Simulation summary

## ZrCu2Sn2 in I4/mmm, no. 139
r²SCAN results
lowest zone-center optical phonon frequency (negative if imaginary): 39.11 cm⁻¹

## CdHgC4N4Se3S in P1, no. 1
r²SCAN results
cell volume per atom: 22.4 Å³/atom

## lanthanum(III) selenide in P-3m1, no. 164
PET-MAD-S 1.6 (machine-learned potential) results
cell volume per atom: 30.6 Å³/atom

## BaLaFeO4 in I4mm, no. 107
HSE results
formation energy: -2.66 eV/atom

## Cd2Zn2S3Se in Amm2, no. 38
HSE results
calculated E_g: 2.11 eV

## Ta2WAl3 in R-3m, no. 166
SevenNet-l3i5 (machine-learned potential) results
lowest zone-center optical phonon frequency (negative if imaginary): 75.62 cm⁻¹

## TiRu in P4/mmm
DFT-LDA results
remark: doubtful: it includes the strain energy of another functional's geometry
formation energy: -0.77 eV/atom
expt.: TiRu (Pm-3m): formation enthalpy = -154 kJ/mol, or -0.7981 eV/atom (calorimetry)

## InSiS3 in C2/m, no. 12
HSE06+D3(BJ) results
formation energy: -0.75 eV/atom